Simulation summary

orthorhombic CoF$_{3}$ [Pnma] | r²SCAN+U fit to orders, Monte Carlo | Néel temperature by the fit to orders: 400 K [lab value: CoF3 (R-3c): Néel temperature = 460 K]
cubic NiO, transition: Néel | r²SCAN+U fit to orders, Monte Carlo | Néel temperature by the fit to orders: 329 K [lab value: Néel temperature = 523 K (first-order transition)]